First-principles data

Crystal, Space group, Theory, Calculated band gap [eV], observed
Zn8Ga4TaSb3N16, "P1, No. 1", hybrid DFT (HSE06), 2.32, -
zirconium difluoride, "P63/mmc, No. 194", HSE06+D3, 2.45, -
MgMoN2, R3m, hybrid DFT (HSE06), 1.11, -
La2UO6, "C2/m, No. 12", hybrid DFT (HSE06), 3.41, -
Pt2Sc23Ga7O48, P1, hybrid DFT (HSE06), 2.70, -
WMoSe4, "Ama2, No. 40", hybrid DFT (HSE06), 1.69, "Mo0.5W0.5Se2 (monolayer, P63/mmc): optical gap = 1.57 eV (monolayer, 300 K, photoluminescence)"
HfRu(CN)6, Fm-3m, hybrid DFT (HSE06), 3.81, -
Mg2Zn2Ta2O9, "P-3c1, No. 165", hybrid DFT (HSE06), 5.44, -
Ti3AlSnB3, P-6m2, DFT (PBEsol), 0.00, -
Cd3B4O9, "Cmm2, No. 35", hybrid DFT (HSE06), 4.26, -
HgBeTe2, "Pna21, No. 33", r2SCAN+rVV10, 1.44, -
La3Al2Se7, "P3, No. 143", hybrid DFT (HSE06), 1.98, -